When Zn2PN3 (Cmc21) is measured, the optical gap is 3.7 eV (at an unstated temperature, by diffuse reflectance spectroscopy, on a powder). HSE06 gives wurtzite-derived Zn$_{2}$PN$_{3}$ a calculated band-gap energy of 4.15 eV.

HSE06 predicts that AgCuAl2Se4 in I-42m has a calculated band-gap energy of 1.75 eV.

vdW-DF-cx gives Cs2Se in Pnma a calculated band-gap energy of 2.08 eV.

HSE06 gives Cs4In2S5 in P-1 a calculated band-gap energy of 3.28 eV.

HSE06 predicts that MgTiMoSe$_{4}$ in Cm, No. 8 has a calculated band-gap energy of 0.00 eV.

HSE06 predicts that stannite CuZn$_{2}$GaSe$_{4}$ has a calculated band-gap energy of 1.85 eV.

HSE06 predicts that Ca$_{3}$As$_{2}$P in P-62m, No. 189 has a calculated band-gap energy of 0.48 eV.

DD-RSH-CAM gives PrLuO3 in Pnma (remark: 4f levels left out) a calculated band-gap energy of 7.40 eV.